Q: What does r2SCAN meta-GGA give for Al3In2NAs3Sb (Cm, No. 8)?
A: The ΔE_mix vs. Cm Al5NAs3Sb and Cm In5NAs3Sb is 18.66 meV atom⁻¹.

Q: What does r2SCAN meta-GGA give for the (11-20) surface of Y2PtTe (R3m) (12.4 Å film)?
A: The density of states N(E) averaged over approximately E_F ± 0.2 eV is 0.335 states/eV per atom.

Task: estimate the HSE06 hybrid DFT result for substitutional Zn on the Al site (site 2 of 3) in ScGa3Al3N7 (scandium gallium aluminum nitride) (Cm, No. 8) (1/9 substitution).
Answer: calculated widest band gap in the vicinity of the Fermi level 2.565 eV, calculated HOMO-LUMO gap 1.285 eV, total magnetic moment per cell 1 Bohr magnetons and maximum local spin moment 0.582 Bohr magnetons

Q: What does DFT-LDA give for neutral F in an interstitial position in ordered In0.8Ga0.2N (R3m, No. 160) (cell size N_atoms = 30)?
A: The total magnetic moment per cell is 1.009 Bohr magnetons and the maximum local spin moment is 0.861 Bohr magnetons.

Q: What does DFT (PBEsol) give for the (110) facet of Y4PtIn3 intermetallic (P4/mmm, No. 123) (10.0 Å thick)?
A: The surface energy per unit area is 1.0 J/m^2.

Task: estimate the HSE06 hybrid DFT result for the (110) facet of TiPt2Cu intermetallic (P4/mmm, No. 123) (9.1 Å thick).
Answer: calculated band gap 0.0 eV

Task: estimate the r2SCAN meta-GGA result for GaGe3C3N (Pm, No. 6).
Answer: volume 12 Å^3/atom

Q: What does TASK give for wurtz-stannite MgCu2SiS4?
A: The calculated widest band gap in the vicinity of the Fermi level is 3.011 eV and the calculated HOMO-LUMO gap is 3.011 eV.
Measurements on MgCu2SiS4 (Pmn21) find a band gap of 3.2 eV (powder, UV/Vis/NIR diffuse reflectance).

Task: estimate the PBEsol+D3(BJ) result for Si substituting for Sb in CsSnSb (P63mc) (1 in 8) (remark: doubtful: it includes the strain energy of another functional's geometry).
Answer: substitution energy 1.2 eV

Task: estimate the MACE-MPA-0 (machine-learned potential) result for substitutional Ag on the Sn site in LN-type ZnSnO3 (1/8 substitution).
Answer: substitution energy 6.0 eV

Q: What does r2SCAN meta-GGA give for W9Mo2Si16 (tungsten molybdenum silicide) (P1, No. 1) (distant dopant pair) (remark: doubtful)?
A: The E(pair) − E(isolated defects) is -0.875 eV.

Task: estimate the r2SCAN meta-GGA result for neutral interstitial Zn in Ag6ZnGa intermetallic (P4/mmm, No. 123) (32-atom simulation cell, with respect to the elemental phases).
Answer: E_form 1.6 eV

Task: estimate the HSE06 hybrid DFT result for the (100) facet of Sc2SbSe (Pnma, No. 62) (16.9 Å thick).
Answer: density of states N(E) averaged over approximately E_F ± 0.2 eV 0.338 states/eV per atom

Task: estimate the DFT (PBEsol) result for Pd6ZnSi (palladium zinc silicide) (I4/mmm, No. 139).
Answer: K_0 193 GPa

Task: estimate the DFT (PBEsol) result for ordered ZnSi0.75Ge0.25O3 (P-1, No. 2).
Answer: calculated density 5.910 g/cc, average nearest-neighbour interatomic distance 1.840 Å, lattice parameter a 4.870 Å, b-axis lattice constant 4.962 Å, c-axis lattice parameter 7.098 Å and average distance between Ge and its 6 nearest neighbours 1.898 Å

Task: estimate the DFT (PBEsol) result for a (11-20) thin film of ScCuO2 (scandium copper oxide) (ca. 10 Å thick).
Answer: ionisation energy 4.3 eV

Q: What does r2SCAN meta-GGA give for substitutional Nb on the Ta site in KNaLaTaO5 (P4/nmm, No. 129) (1/4 substitution)?
A: The calculated widest band gap in the vicinity of the Fermi level is 4.106 eV and the calculated HOMO-LUMO gap is 4.106 eV.

Task: estimate the PBEsol+DMFT result for PdPtSi (palladium platinum silicide) (P4/nmm, No. 129).
Answer: largest paramagnetic-state d-shell local moment at long times 0.009 Bohr magnetons, maximum instantaneous local moment of a d shell 0.714 Bohr magnetons and quasiparticle mass renormalization 1.013

Q: What does DFT (PBEsol) give for Mg3Al2Pb10S15 (magnesium aluminum lead sulfide) (Cm, No. 8) (distant dopant pair)?
A: The lattice parameter a is 6.844 Å, the b-axis lattice constant is 11.93 Å, the c-axis lattice parameter is 16.93 Å and the closest separation of the Al atom pair is 7.734 Å.

Q: What does HSE06 hybrid DFT give for BaNi3 intermetallic (P63/mmc, No. 194) (remark: doubtful: it includes the strain energy of another functional's geometry)?
A: The enthalpy of formation is 0.1 eV atom⁻¹.

Q: What does DFT (PBEsol) give for the (10-11) facet of Ta7Ir6 intermetallic (R-3m, No. 166) (13.4 Å thick)?
A: The work function is 4.6 eV.

Q: What does PET-OMat-S (machine-learned potential) give for the (100) surface of CoGa3 (P42/mnm) (15.5 Å film)?
A: The surface energy per unit area is 1.4 J/m^2.

Q: What does r2SCAN meta-GGA give for neutral C in an interstitial position in La3N2S (P-3m1, No. 164) (24-atom simulation cell, with respect to the elemental phases)?
A: The E_form is 0.8 eV.

Q: What does SevenNet-l3i5 (machine-learned potential) give for a neutral Cs-on-K antisite in Cs4KCuO2Se (P4/mmm) (36-atom cell, from the pure elements)?
A: The E_form is 0.2 eV.